HSE06 run on gallium aluminum antimonide GaAlSb2 (R3m, No. 160), +2.4% biaxial strain in the (0001) plane, other dimensions held finished: calculated electronic band gap = 0.5 eV
RS-DDH+SOC run on CaAg2TiS4 (I-4) finished: calculated electronic band gap = 2.5 eV
HSE06 run on Al2In2As3P (Pmm2, No. 25) finished: calculated electronic band gap = 1.7 eV
HSE06 run on Pd2LaSbAs (Cmcm, No. 63) finished: calculated electronic band gap = 0.0 eV
r²SCAN run on hafnium titanium tin oxide HfTiSnO6 (P312, No. 149) finished: calculated electronic band gap = 2.6 eV
r²SCAN0 run on In5P2As3 (Imm2) finished: calculated electronic band gap = 1.5 eV [observed: In5P2As3 (alloy, F-43m): band gap 0.79 eV (film, 77 K, photoluminescence)]
HSE06 run on C15 NbCr2 (Fd-3m), +0.5% biaxial strain in the (001) plane finished: calculated electronic band gap = 0.0 eV
HSE06+D3(BJ) run on FeNO2F6 (Cmmm, No. 65), at 6 GPa finished: calculated electronic band gap = 3.9 eV
LDA run on gudmundite (FeSbS) finished: calculated electronic band gap = 0.6 eV
AM05 run on MgHfRuRh intermetallic (F-43m, No. 216) finished: calculated electronic band gap = 0.0 eV
HSE06 run on RbNaCdS2 (I-4m2) finished: calculated electronic band gap = 2.6 eV
r²SCAN+rVV10 run on La2PtCu3 intermetallic (Pmm2, No. 25) finished: calculated electronic band gap = 0.0 eV
PBEsol+DMFT run on nickel germanide Ni7Ge (Fm-3m, No. 225), +3.6% biaxial strain in the (001) plane finished: calculated electronic band gap = 0.0 eV
N12 run on HfPdGe2 (P4/mmm) finished: calculated electronic band gap = 0.0 eV
r²SCAN run on B1 magnesium selenide, +1.2% uniaxial strain along [001] finished: calculated electronic band gap = 2.4 eV [observed: unstrained MgSe (zinc blende, F-43m): band gap 4.05 eV (300 K)]
HISS run on Pd4InGaAl4 (C2/m) finished: calculated electronic band gap = 0.0 eV
PBEsol+D3(BJ) run on Zn2K3RbAs2H2 (Pm, No. 6) finished: calculated electronic band gap = 1.6 eV
optB88-vdW run on In4HgP4S (R3m, No. 160) finished: calculated electronic band gap = 0.3 eV
r²SCAN+SOC run on Ti8Hg (I4/mmm) finished: calculated electronic band gap = 0.0 eV
DD-r²SCANH run on Tl3La3S3TeSe2 (Cm, No. 8) finished: calculated electronic band gap = 2.7 eV
r²SCAN run on strontium palladium copper germanide SrPdCuGe2 (I-4m2, No. 119), at 4 GPa finished: calculated electronic band gap = 0.0 eV
DD-PBE0 run on strontium aluminum arsenide Sr3Al2As4 (C2/c, No. 15), +1.5% biaxial strain in the (100) plane finished: calculated electronic band gap = 1.8 eV
HISS run on TiO2(B) (C2/m), +1.5% uniaxial strain along [001] finished: calculated electronic band gap = 5.1 eV [observed: TiO2 (TiO2 (B), C2/m): band gap 3.0 eV (n-type)]
PBEsol run on PdNi2ZnCd2 intermetallic (I4mm, No. 107) finished: calculated electronic band gap = 0.0 eV